Crystal; Symmetry; Case; lab value; Method; Result
CuGeF7; Imma, No. 74; -; -; r²SCAN; net magnetization 0.00 Bohr magnetons per atom
Ni4Al3Si (nickel aluminum silicide); Im-3m, No. 229; -; -; r²SCAN; cell volume per atom 11.4 Å³/atom
TiRuS2I2; Imm2, No. 44; -; -; r2SCAN+rVV10; net magnetization 0.00 Bohr magnetons per atom
B2 KCl; Pm-3m, No. 221; -; KCl (Fm-3m): band gap 8.7 eV; HSE06; theoretical min. direct gap 6.76 eV
LiDyS2 (lithium dysprosium sulfide); P63mc, No. 186; -; -; r²SCAN; cell volume per atom 20.6 Å³/atom
Mg2HgF6 (magnesium mercury fluoride); Pnma, No. 62; -; -; HSE06; theoretical min. direct gap 5.32 eV
monoclinic perovskite BiMnO3; C2/c, No. 15; -; "saturation moment per atom 0.72 μB (monoclinic distorted perovskite, ceramic, 5 K, magnetometry); BiMnO3 (monoclinic perovskite, C2): ordered moment 3.2 μB (for Mn, 20 K, neutron powder diffraction)"; r2SCAN+rVV10; "maximum atomic magnetic moment μ_max 3.77 Bohr magnetons; J_s 0.78 T; unsigned degree of spin polarisation at E_F 100 %; FM stabilisation energy against the most favourable competing order 53 meV per magnetic atom"
UHf2N2 (uranium hafnium nitride); R-3m, No. 166; spin-unpolarized; -; r²SCAN; formation energy per atom -1.37 eV per atom
Rb3TaTe4; I-43m; no spin; -; GGA-PBE; "mass density 4.37 g/cm3; cohesive energy per atom 3.30 eV per atom"
TaNiSi (tantalum nickel silicide); Pnma, No. 62; -; -; GGA-PBE; net magnetization 0.00 Bohr magnetons per atom
intermetallic NiBeGa2; P4mm, No. 99; -; -; r²SCAN; "mass density 6.78 g/cm3; cohesive energy per atom 3.56 eV per atom; N(E_F) 0.41 per eV per atom"
KAlTe2; C2/c; -; -; HSEsol; "theoretical min. direct gap 2.82 eV; theoretical E_g^SOC 2.75 eV; mass density 3.82 g/cm3; decomposition energy (negative if stable) -71 meV per atom"